First-principles data

Q: What does LDA give for trigonal Sb2SiZn (P3m1, trigonal) (+2.4% strain applied along the [0001] axis)?
A: The computed band gap is 0.00 eV.

Q: What does PBE give for monoclinic Co2Ni2PtSi3 (Pm, monoclinic)?
A: The computed band gap is 0.00 eV.

Q: What does PBEsol give for fluorite-type strontium chloride?
A: The computed band gap is 5.23 eV.
Measurements on SrCl2 (Fm-3m) find a band gap of 7.5 eV (Cl K and L2).

Task: estimate the LDA result for cubic zirconium dioxide.
Answer: computed band gap 3.36 eV
Experiment gives it a band gap of 5.8 eV (cubic fluorite, indirect).

Q: What does WC give for PtFe (R-3m)?
A: The computed band gap is 0.00 eV.
In experiments on PtFe (P4/mmm), the band gap is 0 eV (metallic, no gap).

Q: What does HSE06 give for tetragonal Al2AsSb (P-4m2, tetragonal)?
A: The computed band gap is 1.41 eV.

Task: estimate the optB88-vdW result for trigonal AlGaN2 (P3m1, trigonal).
Answer: computed band gap 2.75 eV

Q: What does LDA give for a sheet of CdSeMoO6?
A: The computed band gap is 3.12 eV.

Task: estimate the PBEsol result for tetragonal KMo2O6Y (P4/mmm, tetragonal).
Answer: computed band gap 0.00 eV

Task: estimate the r²SCAN result for tetragonal Ga2Ru2Th (I4/mmm, tetragonal).
Answer: computed band gap 0.00 eV

Task: estimate the HSE06 result for gamma-cuprous bromide (F-43m, cubic) (under biaxial strain of +2% in the (001) plane).
Answer: computed band gap 1.25 eV
When unstrained CuBr (F-43m) is measured, the band gap is 2.94 eV (298 K).

Task: estimate the HSE06@PBE result for Mg3ZnO4 (Pmm2) (-1.5% biaxial strain in the (010) plane).
Answer: computed band gap 3.80 eV